DFT results

In experiments on BaMgF4 (Cmc21), the volume is 14.43 Å³/atom (10 K, diffraction). DFT-r2SCAN predicts that BaMgF4 in Cmc2_1 has a volume per atom of 14 A^3/atom. r2SCAN+rVV10 predicts that Ag2PtBr6 in P-3 has a volume per atom of 25 A^3/atom. DFT-r2SCAN predicts that K2Mg3AgSb3 in P-62m has a volume per atom of 28 A^3/atom. r2SCAN+rVV10 gives Cs2Ni3Se4 in Fmmm a volume per atom of 26 A^3/atom.